Compound, Symmetry, Theory, Remark, Result, expt.
Cs2CrI4, Cmce, r2SCAN+rVV10 fit to orders, -, magnon band width W_mag (fit to spin configurations) 174 meV; paramagnetic Curie temperature θp by total-energy mapping of magnetic orders 674 K, -
Al2NiGeO6, R3, r2SCAN+U, -, cell volume per atom 9.0 Å³ per atom, -
AgTmSi, P-62m, r2SCAN, -, enthalpy of formation -0.64 eV/atom, -
Sn2RhCsS6, C2/m, PBE, -, crystallographic density Dx 3.65 g cm⁻³; energy of cohesion 3.81 eV/atom, -
Ti4Ga3, P6/mmm, r2SCAN, -, theoretical energy band gap 0.00 eV, -
indium trifluoride (InF3), Fd-3m, PBE, -, magnetization M 0.00 Bohr magnetons per atom, -
CrLi2H4, Pbam, r2SCAN, -, enthalpy of formation -0.27 eV/atom, -
Bi4Pt, P4/nbm, r2SCAN+rVV10, -, magnetization M 0.00 Bohr magnetons per atom, -
WOsLiO6, Pbcn, HSE06+D3, -, enthalpy of formation -1.62 eV/atom, -
trimercury dioxide sulfate (Hg3O2(SO4)), P-1, r2SCAN+rVV10, -, cell volume per atom 14.1 Å³ per atom, Hg3O2(SO4) (P31): volume 14.37 Å³/atom (diffraction)
SnLi2Cl6, P-31c, r2SCAN, -, magnetization M 0.00 Bohr magnetons per atom, -
PdCoLiF6, Cmmm, r2SCAN, the magnetic order is undecided, largest local moment 2.97 Bohr magnetons; saturation magnetisation μ_0M_s 0.22 T; ferromagnetic stabilization energy relative to the lowest competing magnetic order -106 meV per magnetic atom, -